Computed values

Ta₂NbGe₃Si₃ (space group C2) by DFT (PBE) => length of lattice vector a 4.904 Å, unit-cell parameter b 8.495 Å, unit-cell parameter c 6.702 Å, calculated density 9.004 g/cm³, average nearest-neighbor distance ⟨dNN⟩ 2.632 Å, conventional unit-cell parameter β 90.00 °
PbSe (lead(II) selenide) (space group Cmcm), 2D slab, layer count 1 by HSE06@PBE => computed direct gap Eg,dir 1.706 eV [experiment: bulk PbSe (rocksalt, Fm-3m): smallest direct gap 0.29 eV (300 K, direct)]
rock-salt titanium mononitride (space group Fm3̄m), (001) face, t_film = 14.6 Å by DFT (LDA) => density of states within about 0.2 eV of the Fermi energy 0.448 states/eV per atom
ScVSn2 (space group Pmn21), (100) surface, 6.4 Å film by DFT (PBEsol) => E_surf 0.88 J/m2
BaB₆ (barium boride) (space group Pm3̄m), Sr on the Ba site (Sr_{Ba}), substituted fraction x = 1/4 by TPSS => computed highest occupied to lowest unoccupied eigenvalue gap 0.039 eV
rutile titania (space group P4₂/mnm), (100) face, t_film = 6.9 Å by DFT (r2SCAN) => average nearest-neighbor distance ⟨dNN⟩ 1.875 Å, z_max − z_min of the slab's atomic positions 6.460 Å, min. internuclear distance 1.848 Å
MgZn3O4 (space group Pm-3m) by HSE06@PBE => computed max. energy gap near EF 2.800 eV, computed highest occupied to lowest unoccupied eigenvalue gap 2.800 eV [experiment: MgZn3O4 (alloy, P63mc): band gap 3.83 eV (film, optical absorption)]
Fe₂GeSi (space group P2₁), (001) face, t_film = 13.8 Å by SevenNet-0 (machine-learned potential) => E_surf 1.63 J/m2
GeSnO₄ (space group Cmmm), (010) face, t_film = 10.0 Å by DFT (PBEsol) => ionization potential (IP) 7.23 eV
CdZnO₂ (space group P3m1), Cu on the Zn site (Cu_{Zn}), substituted fraction x = 1/9 by HSE06+D4 => computed max. energy gap near EF 1.424 eV, computed highest occupied to lowest unoccupied eigenvalue gap 1.424 eV, M_tot per cell 1 μB, largest local magnetic moment (spin contribution) 0.747 μB
K₂SeS₂ (space group Cc), P on the Se site (P_{Se}), substituted fraction x = 1/6 by DFT (r2SCAN) => length of lattice vector a 7.426 Å, unit-cell parameter b 10.03 Å, unit-cell parameter c 7.534 Å, avg. dopant–NN distance (2 neighbors) 2.088 Å, lattice volume change on a per-atom basis 0.267 %
GeSi6C (space group Pm) by DFT (PBEsol) => length of lattice vector a 6.064 Å, unit-cell parameter b 3.627 Å, unit-cell parameter c 6.395 Å